Calculated properties

## CaFeO3 in Pnma
r²SCAN results
atomic volume: 10.5 Å³ per atom

## LuZr2N2 in R-3m
r²SCAN results
atomic volume: 15.0 Å³ per atom

## coesite-type BeF$_2$ in C2/c
HSE06 results
total magnetic moment per atom: 0.00 μB/atom

## CrPSe4 in C2/m
r2SCAN+rVV10 results
total magnetic moment per atom: 0.00 μB/atom

## cristobalite-type PON in I2$_1$2$_1$2$_1$, spin-restricted
r²SCAN results
enthalpy of formation: -1.28 eV/atom
experiment: PON (alloy, I-42d): formation enthalpy -371.7 kJ/mol (298 K, high-temperature solution calorimetry in sodium molybdate melt)

## rhombohedral TlCrSe$_2$ in R3m
HSE06 results
enthalpy of formation: -0.72 eV/atom

## CsBa2Ta3O10 in P4/mmm
r²SCAN results
atomic volume: 15.6 Å³ per atom

## hexagonal NiMn$_2$S$_3$ in P6$_3$/mcm
r2SCAN+rVV10 results
maximum on-site magnetic moment: 4.22 μ_B
saturation magnetisation μ_0M_s: 0.00 T
ferromagnetic stabilization energy relative to the lowest competing magnetic order: -22 meV per magnetic atom

## tetragonal RbNaTa$_2$O$_6$ in P4/mmm
r²SCAN results
atomic volume: 12.7 Å³ per atom

## monoclinic CoFeSeS$_3$ in Pm
r²SCAN results
density: 5.45 g/cm^3
energy above the convex hull of competing phases: 51 meV atom⁻¹
atomization energy per atom: 3.87 eV/atom
N(E$_F$): 0.19 per eV per atom

## rhombohedral AgRhO$_3$ in R-3c
r²SCAN results
maximum on-site magnetic moment: 0.64 μ_B
saturation magnetisation μ_0M_s: 0.42 T
absolute spin polarisation at the Fermi level: 93 %
ferromagnetic stabilization energy relative to the lowest competing magnetic order: 39.2 meV per magnetic atom

## Y2Mn6O9 in P-31m, double counting: following, kelvin: 600
PBEsol+DMFT at 600 K, paramagnetic results
paramagnetic bandgap E$_g$ calculated with DMFT: 3.7 eV
largest screened local moment along one axis from paramagnetic DMFT: 4.8 μ_B
highest DMFT-calculated instantaneous local moment along the quantization axis: 4.86 μ_B

## triclinic NaNbOBr$_4$ in P1
rev-vdW-DF2 results
theoretical ΔE (lowest direct gap − fundamental gap, free-standing 1L): 0.13 eV
monolayer ionization potential: 7.24 eV
vacuum level difference across the freestanding monolayer: 0.00 eV
theoretical E$_g$(monolayer) − E$_g$(bulk): 0.02 eV
2D magnetization M$_{2D}$ of a freestanding layer: 0 μB per nm²

## NaTmMg2Pb4 in I4/mmm
r²SCAN results
enthalpy of formation: -0.27 eV/atom

## α-LiFeO2-type LiInO$_2$
PBE0 results
atomic volume: 10.9 Å³ per atom

## triclinic B$_2$SeS$_2$ in P1
r2SCAN+rVV10 results
atomic volume: 22.0 Å³ per atom